Computed values

Crystal  Symmetry  Case  measured  Theory  Remark  Highest-frequency Γ mode without LO–TO splitting [1/cm]
Al3NP2  P3m1, No. 156  -  -  r2SCAN meta-GGA  without LO-TO splitting  692
InSiTe3  P-31m  -  -  r2SCAN+rVV10  without LO-TO splitting  488
CaPdZn  Imma, No. 74  -  -  PET-OMat-S (machine-learned potential)  without LO-TO splitting  203
CsRbInGaO4  I-4, No. 82  -  -  GGA-PBEsol  without LO-TO splitting  708
WMoRuPt  Pmmm  -  -  PET-MAD-S 1.6 (machine-learned potential)  without LO-TO splitting  214
Co2GeS4  I-42m, No. 121  in the Mn2GeS4 lattice  -  GGA-PBEsol  without LO-TO splitting  339
W2RuPt  P4/mmm, No. 123  -  -  GGA-PBEsol  without LO-TO splitting  215
CsLiMnTe2  I-4m2  +1.6% biaxial strain in the (001) plane, other dimensions held  -  SevenNet-0 (machine-learned potential)  not the ground state; without LO-TO splitting  257
3R-TaS2  -  uniaxial [0001] strain of -3%  unstrained TaS2 (2H, P63/mmc): highest zone-centre phonon 400 cm⁻¹ (Raman spectroscopy)  optPBE-vdW  without LO-TO splitting  390
ZrNbIn  I4mm  -  -  HSE06 hybrid DFT  without LO-TO splitting  190
In2Ga2BAs5  I-4m2  +1.5% uniaxial strain along [110]  -  r2SCAN meta-GGA  without LO-TO splitting  539
L12 NbRu3  -  under biaxial strain of -2.4% in the (111) plane  -  optB88-vdW  without LO-TO splitting  231
titanite-type CaGe2O5  C2/c  +2% biaxial strain in the (001) plane  -  r2SCAN meta-GGA  without LO-TO splitting  859
VAu5  P4/mmm  -  -  r2SCAN meta-GGA  not the ground state; doubtful; without LO-TO splitting  244
NaCdPTe4  I-4  -  -  r2SCAN meta-GGA  without LO-TO splitting  352
RuCu5  R32  -  -  PET-OMAD-S (machine-learned potential)  without LO-TO splitting  260
CMo2  P-3m1, No. 164  +1.5% biaxial strain parallel to (10-10), zero out-of-plane strain  -  r2SCAN meta-GGA  without LO-TO splitting  588
Ti2InN  R3m, No. 160  in the Hf2InN lattice  -  r2SCAN meta-GGA  without LO-TO splitting  483
YPdP  F-43m, No. 216  -  -  PET-MAD-S 1.6+D3(BJ) (machine-learned potential)  without LO-TO splitting  206
Mg3TaN3  Cmcm, No. 63  under biaxial strain of +2% in the (100) plane  -  r2SCAN meta-GGA  without LO-TO splitting  866
LaPdAl  P-6m2, No. 187  -  -  HSE06 hybrid DFT  without LO-TO splitting  266
Zr4RuPd  P4/mmm, No. 123  -  -  HSE06 hybrid DFT  without LO-TO splitting  245
TiB3N4  Pm, No. 6  -  -  PET-MAD-S 1.6 (machine-learned potential)  without LO-TO splitting  1263
AlGa3TiO8  Cm  at 10 GPa  -  GGA-PBEsol  without LO-TO splitting  842